DFT results

| Compound | Symmetry | Case | experiment | Functional | Remark | Ionization potential [eV] |
|---|---|---|---|---|---|---|
| fluorite SrF₂ (110) | Fm3̄m | 6.0 Å slab | SrF2 (Fm-3m): ionisation energy = 10.96 eV (printed as work function, Fermi energy plus half the gap) | HSE06@PBE | - | 8.03 |
| CdS | - | (11-20) film, about 8 Å thick, with Te for the outermost S | - | HSE03 | - | 6.09 |
| GaAlAsSb (112̄0) | R3m | 8.5 Å slab | - | DFT (PBE) | - | 4.90 |
| InGaAs₂ (112̄0) | P3m1 | 4.1 Å slab | - | DFT (r2SCAN) | - | 5.65 |
| galena (PbS) | - | (001) facet, 11.7 Å slab | PbS (Fm-3m): ionisation energy = 5 eV (photoemission threshold) | DFT (LDA) | - | 4.59 |
| Hf₃ZrSe₈ | P2/m | 2D sheet, 2 ML | - | optB88-vdW | - | 5.74 |
| GeSiO4 | Cmmm | (010) surface, 12.3 Å film | - | PBE0@PBE | - | 9.54 |
| ScGaN₂ (112̄0) | P3m1 | 6.8 Å slab | - | DFT (PBE) | - | 4.43 |
| SrFI | - | 2D sheet | - | DFT (PBE) | - | 6.76 |
| WMoTe₄ | C2/m | 2D sheet, 2 ML | - | HSE06@PBE | - | 4.77 |
| MgZn₂O₃ (112̄0) | P3m1 | 9.7 Å slab | - | DFT (PBEsol) | - | 5.68 |
| Na₃Li₃Sb₂ (112̄0) | P3m1 | 10.1 Å slab | - | PBE+D3 | - | 3.36 |
| rocksalt AgI (110) | - | 12.7 Å slab | - | DFT (PBEsol) | - | 5.15 |
| OsSbSe (010) | P2₁/c | 12.6 Å slab | - | DFT (PBE) | - | 4.72 |
| InGa₅N₆ (101̄0) | P31m | 14.6 Å slab | - | DFT (PBEsol) | - | 6.03 |
| TiPtSi (110) | F4̄3m | 10.4 Å slab | - | rev-vdW-DF2 | - | 4.36 |
| rhombohedral WS₂ | - | 2D sheet, number of layers: 1 | WS2 (R3m): ionisation energy = 5.74 eV (film, 1 layer) | HSE06@PBE | doubtful: the step to a band edge, which was taken from another method's bands, may not hold here | 5.95 |
| Ba2ZrSnP2Cl2 | - | sheet | - | DFT (PBE) | doubtful | 3.53 |
| baddeleyite-type TaNO (001) | - | 10.3 Å slab | - | DFT (r2SCAN) | - | 7.19 |
| rhombohedral LaOF (0001) | - | 6.7 Å slab | - | DFT (PBEsol) | - | 5.62 |
| Al₃BAs₄ (112̄0) | R3m | 5.8 Å slab | - | hybrid DFT (HSE06) | - | 5.02 |
| Sc₄InN₅ (001) | I4/m | 4.5 Å slab | - | DFT (PBE) | - | 3.90 |
| Ga₃Te₂Se | - | neutral v_Ga defect (site 6 of 6) in a sheet, supercell of 36 atoms | - | DFT (PBEsol) | doubtful | 5.14 |
| In₃Al₂GaN₆ (010) | Cm | 5.0 Å slab | - | DFT (PBEsol) | - | 5.08 |